B3LYP predicts that wolframite-type MnMoO4 [P2/c] has a calculated band gap of 3.0 eV.

vdW-DF2 gives SrCd2Sb2 [P-3m1] a calculated band gap of 0.0 eV.

hybrid DFT (HSE06) predicts that Tl2TeBr6 [P4/mnc] (after r2SCAN+rVV10 structural relaxation) has a calculated band gap of 2.6 eV. As measured, it has an optical gap of 2.06 eV (optical).

r²SCAN+D4 gives ZnS2 [Pa-3] a calculated band gap of 1.8 eV. Experimentally, ZnS2 (Pa-3) has a band gap of 2.7 eV.